DFT results

[DFT-PBEsol] L12 Fe3Pt in Pm-3m, +3% biaxial strain in the (111) plane: V/N = 12.8 Å³/atom; vs experiment: unstrained Fe3Pt (Pm-3m): volume 12.97 Å³/atom (diffraction)
[v2-sregTM] NbCo3Al2 in P4/mmm, pressurized to 5 GPa: calculated bandgap energy = 0.00 eV
[DFT-HSE06] In4AsSb3 in P3m1: V/N = 33.4 Å³/atom
[DFT-PBEsol] BeCdGeS3O in P1, (010) in-plane biaxial strain of -1%: V/N = 18.1 Å³/atom